{"compound": "zinc-blende GeSi", "method": "GGA-PBEsol", "volume [Å³/atom]": 21.2}
{"compound": "KO₁₂Rb₃Ta₄", "space_group": "Cm", "method": "GGA-PBEsol", "volume [Å³/atom]": 16.3}
{"compound": "Hg₄MgS₅", "space_group": "I4̄m2", "method": "GGA-PBEsol", "volume [Å³/atom]": 24.9}
{"compound": "CsKPdCl4", "space_group": "Imma", "method": "GGA-PBEsol", "volume [Å³/atom]": 32.4}
{"compound": "Pb3SiGe2C6", "space_group": "P31m", "method": "PET-MAD-S 1.6+D3(BJ) (machine-learned potential)", "volume [Å³/atom]": 14.7}
{"compound": "C₄HfSi₂Zr", "space_group": "Cm", "method": "GGA-PBEsol", "volume [Å³/atom]": 12.6}
{"compound": "HgK₃Sb₃Zn₂", "space_group": "R32", "method": "revPBE+D3(BJ)", "volume [Å³/atom]": 31.8}
{"compound": "ZnAl2O4 spinel", "space_group": "Fd-3m", "method": "SevenNet-0 (machine-learned potential)", "volume [Å³/atom]": 9.8, "lab value": "volume = 9.44 Å³/atom (diffraction)"}
{"compound": "Al₃As₂Ga₄InSb₆", "space_group": "Pm", "method": "GGA-PBEsol", "volume [Å³/atom]": 27.9}
{"compound": "PdNiSi2", "space_group": "P21/m", "method": "GGA-PBE", "volume [Å³/atom]": 13.7}
{"compound": "CrCsLiO₄", "space_group": "F4̄3m", "method": "PET-OMAD-S (machine-learned potential)", "volume [Å³/atom]": 19.0}
{"compound": "N₄S₃SeTa₄", "space_group": "I4mm", "method": "PET-OMat-S (machine-learned potential)", "volume [Å³/atom]": 13.2}
{"compound": "GePtZr", "space_group": "F4̄3m", "method": "SevenNet-0 (machine-learned potential)", "volume [Å³/atom]": 20.0, "lab value": "GePtZr (Pnma): volume = 16.91 Å³/atom (295 K, diffraction)"}
{"compound": "GaP", "space_group": "C2/m", "method": "r²SCAN", "volume [Å³/atom]": 20.4, "lab value": "GaP (F-43m): volume = 20.24 Å³/atom (diffraction)"}
{"compound": "AgIn", "space_group": "P6̄m2", "method": "GGA-PBE", "volume [Å³/atom]": 21.4}
{"compound": "AsGa₂InSb₂", "space_group": "I4̄m2", "method": "GGA-PBEsol", "volume [Å³/atom]": 22.9}
{"compound": "Ba2ZrTiO6", "space_group": "Fm-3m", "method": "r²SCAN", "volume [Å³/atom]": 13.7}
{"compound": "Ge₃Sn", "space_group": "P3m1", "method": "GGA-PBE", "volume [Å³/atom]": 26.9}
{"compound": "Ge₅Si₃", "space_group": "P4̄3m", "method": "Tersoff (force field)", "volume [Å³/atom]": 21.6}
{"compound": "rh-In₂O₃", "method": "PET-OMat-S (machine-learned potential)", "volume [Å³/atom]": 13.3, "lab value": "volume = 12.61 Å³/atom (diffraction)"}
{"compound": "CdTe₂Zn", "space_group": "P3m1", "method": "GGA-PBEsol", "volume [Å³/atom]": 31.1}
{"compound": "AsCaCdCl", "space_group": "P6̄m2", "method": "GGA-PBE", "volume [Å³/atom]": 29.4}
{"compound": "InSn₃", "space_group": "Fm3̄m", "method": "PBE+D3", "remark": "doubtful: the k-mesh, or the interpolation on it, may be too coarse", "volume [Å³/atom]": 27.9}
{"compound": "Cd4SeSTe2", "space_group": "Pm", "method": "Stillinger-Weber (force field)", "volume [Å³/atom]": 29.9}
{"compound": "Bi₂SSb₂SeTe₄", "space_group": "Cm", "method": "PBE+D3(BJ)", "volume [Å³/atom]": 30.1}
{"compound": "OTl₂", "space_group": "R3̄m", "method": "r2SCAN+D3(BJ)", "volume [Å³/atom]": 22.9, "lab value": "volume = 22.51 Å³/atom (diffraction)"}
{"compound": "bcc Cs", "method": "PET-OMAD-S (machine-learned potential)", "volume [Å³/atom]": 108.1, "lab value": "volume = 110.45 Å³/atom (5 K, diffraction)"}
{"compound": "C₆NbTa₂Ti₃", "space_group": "C2/m", "method": "PET-OMat-S (machine-learned potential)", "volume [Å³/atom]": 10.8}
{"compound": "BaI₃Rb", "space_group": "Pnma", "method": "PET-MAD-S 1.6 (machine-learned potential)", "volume [Å³/atom]": 47.2}
{"compound": "HfSnC2", "space_group": "P-4m2", "method": "LDA", "volume [Å³/atom]": 15.6}
{"compound": "La₄Sr₃", "space_group": "Cm", "method": "PET-OMAD-S (machine-learned potential)", "volume [Å³/atom]": 40.3}
{"compound": "I₄La₃O₄Y", "space_group": "I4mm", "method": "PBE+D3(BJ)", "volume [Å³/atom]": 25.2}